Simulation summary

Calculations on K2NiO6Os (space group Fm-3m) with r2SCAN yield a largest atomic moment of 1.69 μB, a magnetisation of 0.00 T and a lead of parallel spins over the best other order of -48 meV per magnetic atom.
With r2SCAN+rVV10, we obtain for H4Mn3O8 (space group P1) a formation energy of -1.61 eV/atom.
Calculations on CsF6FeLi2 (space group Imm2) with r2SCAN+U yield a largest atomic moment of 4.11 μB, a magnetisation of 0.00 T and a lead of parallel spins over the best other order of -1 meV per magnetic atom.
Calculations on CdMnO2 (space group P4/mmm) (start: r²SCAN) with G0W0@r2SCAN yield a band gap by G0W0 from r2SCAN of 1.55 eV, a least direct gap within one spin by G0W0 from r2SCAN of 1.74 eV, a splitting of the conduction edge between the spins by G0W0 from r2SCAN of 0.00 eV and a splitting of the valence edge between the spins by G0W0 from r2SCAN of 0.00 eV.
With r2SCAN, we obtain for AgO3V (space group R-3) a formation energy of -1.83 eV/atom.
With r2SCAN, we obtain for CaPtSn (space group Pnma) a Bader charge of Pt of -1.60 e.
With r2SCAN, we obtain for As2CsFePd3 (space group I4/mmm) a magnetic moment of 0.00 μB/atom.
Calculations on BaCr2O8Rb2 (space group R-3m) with r2SCAN+rVV10 yield a formation energy of -2.41 eV/atom.
With r2SCAN+U, we obtain for O6Sr2TaV (space group I4/m) a calculated least direct gap of 0.84 eV.
Calculations on CrMn3O8Rb (space group P2/m) with HSE06 yield a calculated least direct gap of 3.59 eV.
Calculations on B2BeO4 (space group Cc) with r2SCAN yield a bulk modulus of 245 GPa.
Calculations on ScAuSn (space group P63mc) with r2SCAN yield a calculated band gap of 0.00 eV.
With PBE, we obtain for Ni2Mn5O12 (space group P-1) a formation energy of -1.47 eV/atom.
Calculations on Ag2F4Pd (space group P4/mmm) with r2SCAN+rVV10 yield a magnetic moment of 0.00 μB/atom.
Calculations on CdK4S4Zn (space group I222) with r2SCAN+rVV10 yield a formation energy of -1.22 eV/atom.
With r2SCAN+rVV10, we obtain for Zr3N2S2Cl2 (space group P-3m1) a density of 4.17 g/cm³, an energy above competing phases of 6 meV/atom and a cohesive energy of 6.09 eV/atom.
Calculations on K2PdI6 (space group Fm-3m) with r2SCAN+rVV10 yield a formation energy of -0.83 eV/atom.
Calculations on KFe2S2 (space group I4/mmm) with r2SCAN yield a volume of 19.3 Å³/atom.
Calculations on Br4MnTi (space group P-3m1) with r2SCAN+rVV10 yield a magnetic moment of 0.00 μB/atom.
With r2SCAN+U, we obtain for Na5Co2F12 (space group P-1) a density of 3.20 g/cm³ and an energy above competing phases of 1 meV/atom.
With HSE06, we obtain for AlCs2CuP2 (space group P42/m) a formation energy of -0.52 eV/atom.
Experimentally, LiCl(H2O)1 (phase not stated) has a formation enthalpy of -170.31 kcal/mol, or -1.4771 eV/atom (298 K). Calculations on LiCl·H2O (space group Pmma) with r2SCAN+D4 yield a formation energy of -1.50 eV/atom.
Calculations on CaHgO2 (space group R-3m) with r2SCAN+rVV10 yield a density of 6.68 g/cm³, an energy above competing phases of -90 meV/atom and a cohesive energy of 4.12 eV/atom.
With r2SCAN, we obtain for B2C2Sr (space group I4/mcm) a volume of 11.9 Å³/atom.
With r2SCAN, we obtain for HfO6Se2 (space group Pnnm) a volume of 17.5 Å³/atom.
Calculations on Th3Co3Sb4 (space group I-43d) with r2SCAN yield a calculated band gap of 0.00 eV.
Calculations on vacancy-ordered double perovskite Br6HfRb2 (space group Fm-3m) with GW (G0W0@r2SCAN) yield a calculated band gap of 5.71 eV.
Calculations on CaF6RbY (space group F-43m) with r2SCAN yield a density of 3.17 g/cm³, an energy above competing phases of 76 meV/atom and a cohesive energy of 5.37 eV/atom.
When CeTe2 (P4/nmm) is measured, the ordered moment is 0.98 μB (for Ce, neutron powder diffraction). Calculations on CeTe2 (space group P4/nmm) with PBE yield a largest atomic moment of 0.94 μB, a magnetisation of 0.00 T, a size of the spin polarisation at Fermi level of 0.0 % and a lead of parallel spins over the best other order of -16 meV per magnetic atom.
With r2SCAN, we obtain for CaO6PbTi2 (space group P4mm) a bulk modulus of 85 GPa.
As measured, CaS (Fm-3m) has a density of 2.59 g/cm³ (oldhamite, cubic) and a cohesive energy of 4.85 eV per atom (rock-salt). With r2SCAN, we obtain for rocksalt CaS (space group Fm-3m) a density of 2.59 g/cm³ and a cohesive energy of 4.98 eV/atom.
With r2SCAN, we obtain for AcPd2Bi (space group Fm-3m) a width of the middle 80% of the filled Pd d states of 2.24 eV.